Computed values

Calculations on intermetallic MgCu$_{2}$ (space group Fd$\bar{3}$m) with vdW-DF yield a calculated band gap of 0.0 eV. When it is measured, the band gap is 0 eV (a metal, no gap).
With r²SCAN+rVV10, we obtain for the cadmium tin oxide CdSn$_{3}$O$_{4}$ (space group P4mm) a calculated band gap of 0.4 eV.